Crystal  Space group  Case  Method  Remark  Result  observed
tetragonal PdCu₂H₂  No. 139  -  PET-MAD-S 1.6 (machine-learned potential)  -  c44 47.14 GPa; polycrystalline Poisson's ratio ν (Hill average) 0.375; polycrystalline P-wave velocity 4.556 km s⁻¹; speed of sound (shear waves, polycrystal) 2.036 km s⁻¹; θ_D from the mean sound velocity 332.6 K  -
4H hexagonal Ag  -  -  PET-OMat-S (machine-learned potential)  -  c44 23.40 GPa; polycrystalline Poisson's ratio ν (Hill average) 0.367; polycrystalline P-wave velocity 3.486 km s⁻¹; speed of sound (shear waves, polycrystal) 1.596 km s⁻¹; θ_D from the mean sound velocity 205.0 K  Ag (Fm-3m): transverse speed of sound = 1.61 km/s (isotropic); Ag (fcc, Fm-3m): Poisson's ratio = 0.37, Debye temperature = 210 K (at T near the Debye temperature, x-ray diffraction); Ag (phase not stated): longitudinal speed of sound = 3.65 km/s (bulk (plate) velocity)
Ru3Mo  Pm-3m  -  CHGNet 0.3.0 (machine-learned potential)  -  c44 66.59 GPa; polycrystalline Poisson's ratio ν (Hill average) 0.438; polycrystalline P-wave velocity 5.229 km s⁻¹; speed of sound (shear waves, polycrystal) 1.741 km s⁻¹; θ_D from the mean sound velocity 242.5 K  -
tetragonal Al₅WTaTi  No. 123  -  PET-OMAD-S (machine-learned potential)  -  c44 87.36 GPa; polycrystalline Poisson's ratio ν (Hill average) 0.272  -
HfMoN  P3m1  -  PET-OMat-S (machine-learned potential)  -  c44 82.77 GPa; polycrystalline Poisson's ratio ν (Hill average) 0.297; polycrystalline P-wave velocity 5.511 km s⁻¹; speed of sound (shear waves, polycrystal) 2.959 km s⁻¹; θ_D from the mean sound velocity 410.3 K  -
fcc Pd  -  -  BLYP  -  c44 42.10 GPa; unscreened plasma energy averaged over polarisation directions 6.562 eV; direction-averaged ρλ 4.742 10⁻¹⁶ Ω m²; polycrystalline Poisson's ratio ν (Hill average) 0.403; polycrystalline P-wave velocity 3.976 km s⁻¹; speed of sound (shear waves, polycrystal) 1.600 km s⁻¹  C44 = 72 GPa (fcc, 300 K), plasma energy = 5.67 eV (from infrared Drude fit, optical), Poisson's ratio = 0.375, longitudinal speed of sound = 4.57 km/s (ultrasonic), transverse speed of sound = 1900 m/s (fcc)
rock-salt LaS  -  -  DFT-LDA  -  c44 22.98 GPa; unscreened plasma energy averaged over polarisation directions 5.967 eV; direction-averaged ρλ 10.82 10⁻¹⁶ Ω m²; polycrystalline Poisson's ratio ν (Hill average) 0.298; polycrystalline P-wave velocity 5.131 km s⁻¹; speed of sound (shear waves, polycrystal) 2.753 km s⁻¹  -
tetragonal TiSi₃C₄  No. 115  -  PET-OMat-S (machine-learned potential)  -  c44 54.65 GPa; polycrystalline Poisson's ratio ν (Hill average) 0.305; polycrystalline P-wave velocity 9.505 km s⁻¹; speed of sound (shear waves, polycrystal) 5.037 km s⁻¹; θ_D from the mean sound velocity 749.3 K  -
tetragonal Ru₂GeTi  No. 123  -  MACE-MPA-0 (machine-learned potential)  -  c44 97.81 GPa; polycrystalline Poisson's ratio ν (Hill average) 0.309; polycrystalline P-wave velocity 6.431 km s⁻¹; speed of sound (shear waves, polycrystal) 3.379 km s⁻¹; θ_D from the mean sound velocity 465.6 K  Ru2GeTi (Fm-3m): Debye temperature = 487 K (polycrystal, calorimetric, low-temperature heat capacity)
B2 CdLu  -  -  DFT (PBEsol)  -  c44 54.42 GPa; polycrystalline Poisson's ratio ν (Hill average) 0.301; polycrystalline P-wave velocity 3.334 km s⁻¹; speed of sound (shear waves, polycrystal) 1.779 km s⁻¹; θ_D from the mean sound velocity 206.4 K  -
cubic ZnLa  No. 221  P = 4 GPa  DFT (PBEsol)  -  c44 46.91 GPa; polycrystalline Poisson's ratio ν (Hill average) 0.318; polycrystalline P-wave velocity 3.840 km s⁻¹; speed of sound (shear waves, polycrystal) 1.984 km s⁻¹; θ_D from the mean sound velocity 230.9 K  -
tetragonal Cu₂LuSi₂  No. 139  -  PET-OMAD-S (machine-learned potential)  -  c44 68.14 GPa; polycrystalline Poisson's ratio ν (Hill average) 0.287; polycrystalline P-wave velocity 4.951 km s⁻¹; speed of sound (shear waves, polycrystal) 2.704 km s⁻¹; θ_D from the mean sound velocity 365.5 K  Debye temperature = 376 K (polycrystal, calorimetric, from low-temperature T^3 term, low-temperature specific heat)
cubic TiOS  No. 198  -  DFT (PBEsol)  -  c44 58.18 GPa; polycrystalline Poisson's ratio ν (Hill average) 0.324; polycrystalline P-wave velocity 7.580 km s⁻¹; speed of sound (shear waves, polycrystal) 3.867 km s⁻¹; θ_D from the mean sound velocity 549.6 K  -
fcc Ir  Fm-3m  -  r2SCAN meta-GGA  -  c44 282.1 GPa; unscreened plasma energy averaged over polarisation directions 10.81 eV; direction-averaged ρλ 3.718 10⁻¹⁶ Ω m²; polycrystalline Poisson's ratio ν (Hill average) 0.235; polycrystalline P-wave velocity 5.590 km s⁻¹; speed of sound (shear waves, polycrystal) 3.291 km s⁻¹  C44 = 256 GPa (single crystal, 300 K), Poisson's ratio = 0.26 (fcc, 298 K, annealed), longitudinal speed of sound = 5380 m/s, or 5.38 km/s (fcc, 293 K), transverse speed of sound = 3050 m/s (fcc); Ir (Fm-3m): product of resistivity and mean free path = 3.8 10⁻¹⁶ Ω m² (film, 295 K, by Fuchs' model, Fuchs-Sondheimer fit of resistivity against thickness)
tetragonal LiKTe  No. 129  -  DFT (PBEsol)  -  c44 10.82 GPa; polycrystalline Poisson's ratio ν (Hill average) 0.251; polycrystalline P-wave velocity 3.397 km s⁻¹; speed of sound (shear waves, polycrystal) 1.960 km s⁻¹; θ_D from the mean sound velocity 210.6 K  -
omega-phase Ti  -  P = 3 GPa  PET-OMAD-S (machine-learned potential)  -  c44 42.19 GPa; polycrystalline Poisson's ratio ν (Hill average) 0.300; polycrystalline P-wave velocity 6.298 km s⁻¹; speed of sound (shear waves, polycrystal) 3.365 km s⁻¹; θ_D from the mean sound velocity 443.9 K  Ti (P6/mmm) at ambient pressure: C44 = 70.5 GPa (300 K, measured polycrystal stiffness); Ti (P63/mmc) at ambient pressure: Poisson's ratio = 0.34 (>99% purity), longitudinal speed of sound = 6100 m/s, or 6.1 km/s (298 K); Ti (phase not stated) at ambient pressure: transverse speed of sound = 3125 m/s, or 3.125 km/s (polycrystal, 293 K, isotropic, unbounded solid); Ti (α, A3, P63/mmc) at ambient pressure: Debye temperature = 415 K
tetragonal Al₅MoTi₂  No. 123  -  PET-OMAD-S (machine-learned potential)  -  c44 91.10 GPa; polycrystalline Poisson's ratio ν (Hill average) 0.267  -
Nb3MoN4  P-6m2  -  PET-OMat-S (machine-learned potential)  -  c44 176.8 GPa; polycrystalline Poisson's ratio ν (Hill average) 0.279; polycrystalline P-wave velocity 8.050 km s⁻¹; speed of sound (shear waves, polycrystal) 4.457 km s⁻¹; θ_D from the mean sound velocity 670.8 K  -
full-Heusler SnPd₂Sc  -  -  DFT-LDA  -  c44 70.49 GPa; polycrystalline Poisson's ratio ν (Hill average) 0.392  -
hexagonal CdLaGe  No. 186  -  PET-OMAD-S (machine-learned potential)  -  c44 44.07 GPa; polycrystalline Poisson's ratio ν (Hill average) 0.255; polycrystalline P-wave velocity 3.963 km s⁻¹; speed of sound (shear waves, polycrystal) 2.273 km s⁻¹; θ_D from the mean sound velocity 256.8 K  -
trigonal B₂NP  No. 156  -  PET-OMAD-S (machine-learned potential)  -  c44 160.3 GPa; polycrystalline Poisson's ratio ν (Hill average) 0.197; Vickers hardness H_V from an empirical formula 24.77 GPa; polycrystalline P-wave velocity 11.68 km s⁻¹; speed of sound (shear waves, polycrystal) 7.175 km s⁻¹; θ_D from the mean sound velocity 1147 K  -
Hg  P6/mmm  -  DFT (PBEsol)  -  c44 -0.97 GPa  -
trigonal MoVCSi  No. 156  -  MACE-MPA-0 (machine-learned potential)  -  c44 75.14 GPa; polycrystalline Poisson's ratio ν (Hill average) 0.316; polycrystalline P-wave velocity 6.500 km s⁻¹; speed of sound (shear waves, polycrystal) 3.374 km s⁻¹; θ_D from the mean sound velocity 491.6 K  -
tetragonal TiH₂  -  -  PET-MAD-S 1.6 (machine-learned potential)  doubtful: it relaxed to a cell whose proportions differ from the given one's by over 8%  c44 38.96 GPa; polycrystalline Poisson's ratio ν (Hill average) 0.400; polycrystalline P-wave velocity 6.253 km s⁻¹; speed of sound (shear waves, polycrystal) 2.550 km s⁻¹; θ_D from the mean sound velocity 444.7 K  -